Simulation summary

HfTiW2Si4 (space group #25) was studied in DFT (PBE), where its formation energy equals -0.24 eV per atom.

Ta3AlC2 MAX phase (uniaxial strain ε = -1% along [0001]) was studied in DFT (PBE), where its density of states within about 0.4 eV of the Fermi level equals 0.199 states/eV per atom.

Within DFT (r2SCAN), HfZr3S8 (space group #115) (remark: doubtful: it includes the strain energy of another functional's geometry) is found to have a formation energy of -1.56 eV per atom.

Within DFT (LDA), Mn9PtNi2 (space group P4/mmm) (remark: not the ground state; doubtful: it includes the strain energy of another functional's geometry) is found to have a formation energy of -0.03 eV per atom.

Sn2GeSi5 (space group Cmm2) was studied in DFT (PBEsol) (remark: doubtful: the gap is so narrow that the bands may be crossed or inverted), where its calculated band gap equals 0.13 eV.

Rb2ZrWCl6 (space group P-3m1) was studied in DFT (PBEsol), where its volume equals 25.3 Å³ per atom.

Within rev-vdW-DF2, PtTe2 (space group P-3m1) is found to have a density of states within about 0.2 eV of the Fermi level of 0.423 states/eV per atom, a mean Fermi velocity of 5.647 10⁵ m/s, a Drude plasma energy (mean over directions) of 4.569 eV, a Drude plasma energy (in the basal plane) of 4.729 eV, a Drude plasma energy (along c) of 4.231 eV and a resistivity times mean free path, ρλ (mean over directions) of 16.96 10⁻¹⁶ Ω m². When PtTe2 (P-3m1) is measured, the plasma energy is 3.43 eV (in the basal plane, at 10 K, from infrared reflectivity, on a single crystal) and the plasma energy is 3.43 eV (in the basal plane, 10 K, Drude-Lorentz fit to infrared conductivity).

Within vdW-DF-cx, Ba2GaSbO6 (space group #123) (remark: doubtful) is found to have a density of states within about 0.2 eV of the Fermi level of 0.024 states/eV per atom.

ScTi4TaGa8 (space group C2/m) (-1% uniaxial strain along [001]) was studied in PET-MAD-S 1.6 (machine-learned potential), where its volume equals 16.2 Å³ per atom.

Within DFT (r2SCAN), IrGe (space group Pnma) (-0.5% biaxial strain in the (001) plane) is found to have a longest distance from Ir to its first shell of neighbours of 3.195 Å and a strain normal to the (001) plane of 0.562 %.

Within DFT (r2SCAN), SrHgO2 (space group #62) is found to have a density of 8.404 g/cm³, a mean distance to the nearest neighbour of 2.287 Å, a lattice constant a of 6.218 Å, a lattice constant b of 3.427 Å, a lattice constant c of 11.88 Å and a mean distance from the Hg site to its 4 nearest neighbours of 2.314 Å.

Within LAK, CaC2-type barium peroxide (+5.4% shear, axes [001] and [100]) is found to have a mean electron effective mass of 0.58 electron masses.

Within CHGNet 0.3.0 (machine-learned potential), RuSi2 (space group Fm-3m) (on the lattice of CoSi2) is found to have a lowest optical phonon at the zone centre (negative if imaginary) of 89.45 cm⁻¹.

Within mBJ, cadmoselite (cadmium selenide) is found to have a calculated band gap of 2.02 eV. In experiments on it, the band gap is 1.74 eV (300 K).

Within DFT (PBE), LiScCoH5 (space group #129) (ε_biax = +3% in the (001) plane, all other strains zero) (remark: without LO-TO splitting) is found to have a highest zone-center phonon frequency of 1783 cm⁻¹.

Ca3LaGe8 (space group #115) (+0.5% equibiaxial strain in (100)) was studied in DFT (r2SCAN), where its lattice constant c equals 13.92 Å, its density equals 4.903 g/cm³, its mean distance to the nearest neighbour equals 2.672 Å, its shortest distance from Ca to its first shell of neighbours equals 3.158 Å and its longest distance from Ca to its first shell of neighbours equals 3.429 Å.

Within PET-OMAD-S (machine-learned potential), Co3NiSi8 (space group R-3m) (-1% uniaxial strain along [11-20]) is found to have an energy relative to the unstrained cell of 0.849 meV/atom and a uniaxial stress, positive in tension of -2.153 GPa.

Within hybrid DFT (HSE06), manganese(II) selenide (space group #119) (ε_biax = +2% in the (110) plane, all other strains zero) is found to have a net magnetic moment of 0.00 μB per atom.

Within DFT (PBE), Ba3SrNb2O9 (space group P-3m1) is found to have a calculated smallest direct gap of 3.034 eV.

Within DFT (LDA), MnFe2Al (space group #139) (remark: doubtful) is found to have a volume of 10.6 Å³ per atom.

A sheet of Zr2Se3S was studied in PBE0@PBE, where its calculated band gap equals 1.96 eV.

Within MACE-MPA-0 (machine-learned potential), Hg2STe (space group P4/mmm) is found to have a formation energy of 0.04 eV per atom.

TiO2-II (space group Pbcn) was studied in DFT (PBEsol), where its volume equals 10.1 Å³ per atom. Measurements on TiO2 (P42/mnm) find a volume of 10.39 Å³/atom (300 K, diffraction).

Within PET-OMat-S (machine-learned potential), CrCoB2 (space group #38) (remark: without LO-TO splitting) is found to have a highest zone-center phonon frequency of 759 cm⁻¹.

PdAuAg2 (space group #25) (-2% equibiaxial strain in (001)) was studied in DFT (PBEsol), where its lattice constant a equals 2.775 Å, its lattice constant b equals 4.587 Å, its lattice constant c equals 4.968 Å, its density equals 13.63 g/cm³, its mean distance to the nearest neighbour equals 2.775 Å and its shortest distance from Au to its first shell of neighbours equals 2.775 Å.

Within rigid-ion Morse (force field), Ruddlesden-Popper Ba2SnO4 (space group I4/mmm) (+3% biaxial strain in the (110) plane) is found to have an energy relative to the unstrained cell of 18.10 meV/atom and a mean in-plane stress, positive in tension of 5.528 GPa.

A two-dimensional structure of SnPbSSe (biaxial strain ε∥ = +1.5%) was studied in HSE06@PBE (remark: doubtful), where its ionization potential equals 3.92 eV.

HfAsI (space group #156) was studied in hybrid DFT (HSE06), where its calculated smallest direct gap equals 2.649 eV.

Within PET-OMat-S (machine-learned potential), Ga3As2Sb (space group Cm) (-1.6% uniaxial strain along [001]) is found to have an energy relative to the unstrained cell of 1.866 meV/atom and a uniaxial stress, positive in tension of -1.420 GPa.

MgZnO2 (space group #156) was studied in DFT (LDA) (remark: doubtful: it includes the strain energy of another functional's geometry), where its energy relative to the P-3m1 order equals -1.152 meV/atom.

Within GFN1-xTB (tight binding), WMo3S8 (space group P-6m2) (+1.5% uniaxial strain along [11-20]) is found to have a mean electron effective mass of 0.85 electron masses.

Within PBE0@PBE, AgZnF3 (space group #62) is found to have a calculated band gap of 4.32 eV.